Q: What does DFT (PBE) give for B1 PbS(001) surface (8.9 Å slab)?
A: The theoretical smallest direct gap is 0.951 eV.
As measured, bulk PbS (rocksalt, Fm-3m) has a smallest direct gap of 0.41 eV (300 K, direct).

Q: What does HSE06 hybrid DFT give for a sheet of r-BN in R3m, #160 (4 layers thick)?
A: The theoretical smallest direct gap is 5.632 eV.
In experiments on BN (hexagonal (h-BN), P63/mmc), the smallest direct gap is 6.4 eV (film, 300 K, photocurrent spectroscopy).

Q: What does HSE06 hybrid DFT give for a (0001) film of Al$_2$O$_3$ (t ≈ 9 Å, outermost Al atoms replaced with Sc)?
A: The theoretical smallest direct gap is 2.820 eV.

Q: What does PBE+D3(BJ) give for tetragonal SiS$_2$ in I-42d, #122?
A: The theoretical smallest direct gap is 3.241 eV.

Q: What does HSE06@PBE give for LiNbO3-type LiTaO$_3$(11-20) surface (7.7 Å slab)?
A: The theoretical smallest direct gap is 4.949 eV.
When bulk LiTaO3 (R3c) is measured, the smallest direct gap is 4.9 eV (298 K).

Q: What does HSE03 give for SnGeO$_4$ in P2$_1$/c, #14?
A: The theoretical smallest direct gap is 2.630 eV.

Q: What does DFT (PBEsol) give for thortveitite-type In$_2$Si$_2$O$_7$(110) surface (15.7 Å slab)?
A: The theoretical smallest direct gap is 2.115 eV.

Q: What does DFT (PBEsol) give for a (010) film of ZrSiN$_2$F$_2$ (about 7 Å thick, orientation given in the ordered crystal's axes, with hydrogen in place of the outermost fluorine)?
A: The theoretical smallest direct gap is 2.568 eV.

Task: estimate the DFT (PBE) result for wurtzite ZnO in P63mc.
Answer: theoretical smallest direct gap 0.972 eV
Measurements on it find a band gap of 3.2 eV (wurtzite).

Task: estimate the DFT (PBE) result for a (100) film of Al$_5$P$_3$As$_2$ (~8 Å thick ({110} of the parent cubic lattice), outermost As replaced by N).
Answer: theoretical smallest direct gap 1.455 eV

Q: What does HSE06@PBE give for Ag$_2$GeS$_3$(100) surface in Cmc2$_1$, #36 (17.5 Å slab)?
A: The theoretical smallest direct gap is 1.927 eV.
Measurements on bulk Ag2GeS3 (Cmc21) find a smallest direct gap of 2.13 eV (powder, UV-vis diffuse reflectance).

Q: What does DFT (PBEsol) give for Ta$_2$O$_5$(010) surface in Pmmn, #59 (13.1 Å slab)?
A: The theoretical smallest direct gap is 2.224 eV.
When bulk Ta2O5 (Amm2) is measured, the band gap is 4.0 eV (powder, diffuse reflectance).

Task: estimate the HSE03 result for the (11-20) surface of wurtzite AlN in P63mc (6.3 Å film).
Answer: theoretical smallest direct gap 3.745 eV
Measurements on bulk AlN (P63mc) find a band gap of 6.1 eV (direct).

Q: What does HSE06@PBE give for AgLiCl$_2$(10-10) surface in R-3m, #166 (5.4 Å slab)?
A: The theoretical smallest direct gap is 3.986 eV.

Task: estimate the r2SCAN+D3(BJ) result for a sheet of α-SnO (2 layers thick).
Answer: theoretical smallest direct gap 2.500 eV
Measurements on bulk SnO (P4/nmm) find a smallest direct gap of 2.27 eV.

Task: estimate the HSE06@PBE result for the (110) surface of KF in Fm-3m (3.8 Å film).
Answer: theoretical smallest direct gap 6.785 eV
When bulk KF (Fm-3m) is measured, the band gap is 10.5 eV.

Q: What does HSE06@PBE give for a sheet of Sn$_2$S$_3$Se in Pmn2$_1$, #31 (2 layers thick)?
A: The theoretical smallest direct gap is 1.696 eV.

Task: estimate the DFT (PBE) result for In$_2$PAs(110) surface in I-42d, #122 (8.6 Å slab).
Answer: theoretical smallest direct gap 0.992 eV

Q: What does LAK give for cristobalite-type GeO$_2$(001) surface in P4$_1$2$_1$2, #92 (9.1 Å slab)?
A: The theoretical smallest direct gap is 2.597 eV.
Measurements on bulk GeO2 (rutile, P42/mnm) find a band gap of 4.68 eV (10 K, optical absorption).

Task: estimate the DFT (PBEsol) result for SnO$_2$(0001) surface in P3$_1$21, #152 (6.3 Å slab).
Answer: theoretical smallest direct gap 1.491 eV
In the lab, bulk SnO2 (P42/mnm) shows a band gap of 3.5 eV (approximate).

Q: What does HSE06@PBE give for the (11-20) surface of Cd2ZnTe3 in P3m1 (9.2 Å film)?
A: The theoretical smallest direct gap is 2.128 eV.

Q: What does HSE06@PBE give for MgZnF$_4$(100) surface in Cmmm, #65 (10.1 Å slab)?
A: The theoretical smallest direct gap is 6.583 eV.

Q: What does HSE06@PBE give for a sheet of PbI$_2$ in Cmce, #64 (4 layers thick)?
A: The theoretical smallest direct gap is 2.979 eV.
In experiments on PbI2 (R-3m), the band gap is 2.8 eV (film, 2 layers, scanning tunnelling spectroscopy).

Q: What does HSE06@PBE give for a sheet of BiSbS$_2$I$_2$ in Pmc2$_1$, #26 (2 layers thick)?
A: The theoretical smallest direct gap is 2.323 eV.

Q: What does DFT (PBE) give for Ti$_2$SiTe$_6$(010) surface in C2/m, #12 (7.3 Å slab)?
A: The theoretical smallest direct gap is 0.447 eV.

Q: What does DFT (PBE) give for SnSi$_2$(11-20) surface in P-3m1, #164 (film thickness: 8.3 Å, termination: H)?
A: The theoretical smallest direct gap is 1.253 eV.

Q: What does HSE06 hybrid DFT give for In$_2$GaPAs$_2$(11-20) surface in P3m1, #156 (4.2 Å slab)?
A: The theoretical smallest direct gap is 2.462 eV.

Q: What does HSE03 give for chalcopyrite-type ZnGeP$_2$(110) surface (3.9 Å slab)?
A: The theoretical smallest direct gap is 1.866 eV.
When bulk ZnGeP2 (chalcopyrite, I-42d) is measured, the smallest direct gap is 2.37 eV (298 K).

Task: estimate the PBE0@PBE result for wurtzite AlSb(10-10) surface (11.3 Å slab).
Answer: theoretical smallest direct gap 2.278 eV
Measurements on bulk AlSb (zincblende, F-43m) find a smallest direct gap of 2.39 eV (at zone centre, extrapolated to 0 K).

Q: What does HSE06@PBE give for the (100) surface of InAl2As3 in I-4m2 (4.1 Å film)?
A: The theoretical smallest direct gap is 2.453 eV.

Q: What does r2SCAN+rVV10 give for a sheet of ZnGeCl6 in C2 (2 layers)?
A: The theoretical smallest direct gap is 3.025 eV.

Q: What does HSE06 hybrid DFT give for InS in P63/mmc?
A: The theoretical smallest direct gap is 1.693 eV.
When InS (β, orthorhombic) is measured, the smallest direct gap is 2.58 eV.